r2SCAN+rVV10 gives monoclinic NbBr₄ [No. 12] a volume of 28.7 Å³/atom. As measured, it has a volume of 28.93 Å³/atom (298 K, diffraction).

DFT-r2SCAN predicts that PdIrF6 [R-3] has a volume of 13.2 Å³/atom.

DFT-r2SCAN predicts that orthorhombic Cu₃TaSe₂S₂ [No. 35] has a volume of 21.7 Å³/atom.

r2SCAN+U gives triclinic SrWF₆ [No. 2] a volume of 15.6 Å³/atom.

DFT-r2SCAN gives trigonal Al₂WO₆ [No. 162] a volume of 9.3 Å³/atom.

DFT-r2SCAN predicts that Ca7H12Cl2 [P-6] has a volume of 13.1 Å³/atom.

r2SCAN+rVV10 gives rhombohedral ordered Ba₀.₅Sr₀.₅S [No. 166] a volume of 29.9 Å³/atom.

r2SCAN+rVV10 gives tetragonal Cs₃In₂I₇ [No. 139] a volume of 46.5 Å³/atom.

DFT-r2SCAN predicts that monoclinic Pb₃Zr₂TiO₉ [No. 8] has a volume of 14.1 Å³/atom.

DFT-r2SCAN gives orthorhombic Na₂Mg₂FeH₈ [No. 55] a volume of 9.7 Å³/atom.

DFT-r2SCAN predicts that monoclinic Ag₃Sc(PO₄)₂ [No. 12] has a volume of 12.6 Å³/atom.

DFT-r2SCAN predicts that Ca3Ta2O8 [I41/a] has a volume of 13.1 Å³/atom.